Compound  Space group  experiment  Method  Result
CuBr2  C2/m  -  r2SCAN+rVV10  m<sub>e</sub>* at 30° from the (100) plane normal 1.3 mₑ; electron effective mass m<sub>e</sub>* along the b direction 3.8 mₑ
Na<sub>2</sub>Ti<sub>2</sub>Si<sub>2</sub>O<sub>9</sub>  Pbcn  -  r2SCAN  conduction-band effective mass along a 9.2 mₑ; electron effective mass m<sub>e</sub>* along the b direction 12 mₑ
K<sub>2</sub>Li<sub>2</sub>NpO<sub>4</sub>  C2/m  -  r2SCAN  electron effective mass m<sub>e</sub>* along the b direction 4.0 mₑ; m<sub>e</sub>* at 18° from c 13 mₑ; m<sub>e</sub>* at 18° from the (100) plane normal 29 mₑ
LiMoO<sub>2</sub>  C2/m  -  r2SCAN+U  electron effective mass m<sub>e</sub>* along the b direction 2.7 mₑ; electron effective mass at 4° from the a axis 4.2 mₑ; electron mass 4° off the ab-plane normal 21 mₑ
FrCu<sub>3</sub>O<sub>2</sub>  P-3m1  -  r2SCAN  effective mass of electrons in the (001) plane 0.79 mₑ; m<sub>e</sub>* along c 4.5 mₑ
Na<sub>4</sub>SnSi<sub>2</sub>Se<sub>6</sub>  C2  -  r2SCAN  electron effective mass at 3° from the a axis 0.44 mₑ; electron effective mass m<sub>e</sub>* along the b direction 0.53 mₑ; electron mass 3° off the ab-plane normal 1.8 mₑ
Cs<sub>3</sub>Dy<sub>2</sub>YS<sub>6</sub>  C2/m  -  r2SCAN+rVV10  conduction-band effective mass along a 0.44 mₑ; electron effective mass m<sub>e</sub>* along the b direction 0.44 mₑ; conduction-band effective mass normal to the (001) plane 0.56 mₑ
FrHBrCl  Pm  -  r2SCAN+rVV10  electron mass 18° off the ab-plane normal 0.41 mₑ; electron effective mass m<sub>e</sub>* along the b direction 0.44 mₑ; electron effective mass at 18° from the a axis 0.47 mₑ
BeSO4  I-4  -  r2SCAN  effective mass of electrons in the (001) plane 0.60 mₑ; m<sub>e</sub>* along c 0.61 mₑ
d-type KCuF<sub>3</sub>  -  -  r2SCAN  effective mass of electrons in the (001) plane 8.9 mₑ; m<sub>e</sub>* along c 1.4 mₑ
Bi<sub>2</sub>Se<sub>3</sub>  P2<sub>1</sub>/m  Bi2Se3 (rhombohedral tetradymite, R-3m): electron mass 0.12 m_e (single crystal, in the basal plane, Shubnikov-de Haas oscillations)  r2SCAN+rVV10  electron effective mass m<sub>e</sub>* along the b direction 0.13 mₑ; m<sub>e</sub>* at 2° from c 0.22 mₑ; m<sub>e</sub>* at 2° from the (100) plane normal 0.73 mₑ
Ac6WO12  R-3  -  r2SCAN  effective mass of electrons in the (001) plane 7.9 mₑ; m<sub>e</sub>* along c 7.0 mₑ